Computed values

Task: estimate the r²SCAN result for ZrAgInAl (Pmmm).
Answer: V/N 19 Å3/atom

Q: What does r²SCAN give for intermetallic La3Ru2Ga3 (C2/m, #12)?
A: The B0 is 70 GPa.

Task: estimate the r²SCAN result for KPbVO5 (C2/c).
Answer: mean K Bader volume 18.4 Å3, mean Pb Bader volume 14.1 Å3, mean V Bader volume 7.6 Å3 and mean O Bader volume 16.3 Å3

Q: What does r²SCAN give for thorium chromium silicide (ThCr2Si2) (I4/mmm, #139)?
A: The max. atomic-sphere spin moment ms is 3.01 Bohr magnetons.
As measured, it has an ordered moment of 1.2 μB (for Cr, give or take 0.15, at 1.5 K, by neutron diffraction, on a powder).